{"compound": "N-for-S substitution in a freestanding 1T-phase PtS2 monolayer", "method": "r2SCAN+rVV10", "remark": "not checked against measurements", "neutral formation energy from N2 gas and α-S [eV]": 3.00}
{"compound": "α-quartz SiO2", "system": "Sn–C complex (Sn(Si)–C(O)), defect charge -1, electron spin 1/2, point symmetry ~C1", "method": "HSE06", "total net spin on carbon atoms [electrons]": 0.83, "total net spin on oxygen atoms [electrons]": 0.11, "total net spin on silicon atoms [electrons]": 0.04, "total net spin on tin atoms [electrons]": 0.03}
{"compound": "O vacancy with added N near the amorphous Al2O3/amorphous InGaZnO4 interface", "system": "depth in a-InGaZnO4 = 1.5 Å, relative to interface 1", "method": "r²SCAN", "remark": "one site in one model; shallow levels aren't counted; the passivant doesn't stay bonded at the defect; the defect moves or rebonds away from this site; includes a wider rearrangement of the stack; its depth differs with its charge", "lowest-formation-energy charge state with the Fermi level at the valence band edge of amorphous InGaZnO4 [e]": 4, "stable charge state at the CBM of amorphous InGaZnO4 [e]": -1}
{"compound": "W", "space_group": "Im-3m", "system": "(210) surface, unreconstructed, vicinal to (110)", "method": "r2SCAN+rVV10 on rescaled PBEsol geometries", "remark": "not checked against measurements", "workfunction [eV]": 4.40, "observed": "work function = 4.38 eV ((210) face)"}
{"compound": "a-In–Ga–Zn–O with cation ratio In:Ga:Zn = 3:1:2", "system": "Zn atom (bonded to 4 O; 3.20 Å from the defect) at interstitial H (charge -1; as H on metal; nearest metals Zn at 1.7 Å, In at 1.9 Å, In at 2.8 Å, Zn at 3.0 Å and Zn at 3.2 Å)", "method": "r²SCAN", "remark": "not checked against measurements; a learned potential made the glass; usually not the lowest form at this charge; includes a lasting rearrangement of the glass; without the cell's charged background, about 0.2 eV higher per unit of positive charge; with the core hole its sign may differ", "ΔEB(Zn 1s, initial state) with respect to the pristine-film Zn average [eV]": -0.10, "initial-state Zn 1s core-level shift (CLS) from the same atom's binding energy in the pristine structure [eV]": 0.02}
{"compound": "cleavage of the RuO2Br–Br bond in gas-phase RuO2Br2", "method": "ωB97M-V//ωB97X-D3(BJ)", "remark": "not checked against measurements", "energy required to break the bond at T = 0 K [eV]": 1.76}
{"compound": "diamond-cubic Ge", "space_group": "Fd-3m", "system": "Au on Ge's site, net spin 0 μB at charge +1 and 1 μB at charge 0", "method": "r²SCAN", "remark": "the spin is unsure; depends on the cell's size", "configuration-coordinate difference ΔQ between the q = +1 and q = 0 equilibrium geometries [amu^½ Å]": 2.42, "peak atomic displacement for the +1/0 charge-state pair [Å]": 0.09}
{"compound": "gas-phase reaction Fe(dmap)2 → Fe(dmap) + dmap", "system": "dmap: 1-dimethylamino-2-propoxo", "method": "a collision-limit estimate on r2SCAN-D4//PBE0-D3(BJ)", "remark": "not checked against measurements; the functionals disagree widely; a ground state's spin is unsure", "upper-limit estimate of log10(k∞ / s⁻¹) at T = 200 °C": -25.8, "upper-limit estimate of log10(k∞ / s⁻¹) at T = 300 °C": -17.6, "upper-limit estimate of log10(k∞ / s⁻¹) at T = 400 °C": -11.8}